DFT results

Compound  Space group  Case  Method  Calculated band gap [eV]  lab value
BaCO3  C2/m  -  PBE  4.34  -
(001)-oriented rocksalt CsCl surface  -  thickness t = 3.4 Å  PBE  4.62  bulk CsCl (Pm-3m): band gap 8.3 eV
GaAl4P5  Cm  -  r2SCAN  1.83  -
(001)-oriented rocksalt LiF surface  -  thickness t = 13.7 Å  PBE+D3(BJ)  7.18  bulk LiF (Fm-3m): band gap 13.7 eV (single crystal, optical absorption)
rutile VO2  P42/mnm  (100) surface, 6.8 Å film  PBE  0.00  bulk VO2 (phase not stated): band gap 0.6 eV (approximate value)
(11-20)-oriented rhombohedral ordered In0.8Al0.2P0.8As0.2 surface  R3m  thickness t = 6.2 Å  PBE  0.62  -
(101)-oriented tetragonal PtO surface  P42/mmc  thickness t = 8.0 Å  HSE06  0.00  PtO (phase not stated): band gap 1.3 eV (anodic passive film on the metal)
(11-20)-oriented trigonal Nb2CN surface  P3m1  thickness t = 8.3 Å  vdW-DF-C09  0.00  -
(11-20)-oriented trigonal GaBN2 surface  P3m1  thickness t = 5.7 Å  LDA  1.90  -
(010)-oriented monoclinic Ga2AlP2As surface  Cm  thickness t = 7.8 Å  PBE0@PBE  2.56  -
Ag2ClBr  R-3m  (11-20) surface, 4.1 Å film  HSE06@PBE  4.11  -
monoclinic ordered Sn0.5Ge0.5Se0.5Te0.5  Pm  -  HSE06@PBE  0.62  -
rhombohedral YInAl2O6  R32  -  r2SCAN  3.00  -
(110)-oriented tetragonal CoRu surface  P4/mmm  thickness t = 7.2 Å  PBEsol  0.00  -
(001)-oriented beta-Ag2Te surface  P21/c  thickness t = 3.9 Å  PBE  0.00  bulk Ag2Te (P21/c): band gap 0.01 eV
orthorhombic MoSeTe  Pmma  -  HSE06@PBE  1.00  -
tetragonal ordered Si0.25Ge0.75  P-4m2  -  PBE0  1.42  -
HfPdSi  -  (001) film, about 11 Å thick, with Pb for the outermost Si  WC  0.00  -
(001)-oriented cubic MgTe surface  Fm-3m  thickness t = 14.9 Å  PBE  0.47  bulk MgTe (phase not stated): band gap 3.5 eV (approximate)
(100)-oriented trirutile-type MgBi2O6 surface  -  thickness t = 7.3 Å  LDA  0.78  bulk MgBi2O6 (P42/mnm): optical gap 1.61 eV (diffuse reflectance)
trigonal ordered In0.5Al0.5N  P3m1  -  HSE06@PBE  2.06  In0.5Al0.5N (alloy, wurtzite, P63mc): optical gap 2.56 eV (film, sputtered on sapphire, degenerate n-type 10^20-10^21 cm-3, Burstein-Moss shifted)
(001)-oriented monoclinic GaAlO3 surface  C2/m  thickness t = 11.1 Å  HSE06@PBE  3.68  GaAlO3 (alloy, R-3c): band gap 6.45 eV (film, XPS energy-loss onset)
CaSi  -  (001)-cut slab, thickness ≈ 8 Å, La substituted for the outermost Ca  r2SCAN+D3(BJ)  0.00  -
(100)-oriented tetragonal HfSiSe surface  P4/nmm  thickness t = 5.3 Å  HSE06  0.00  -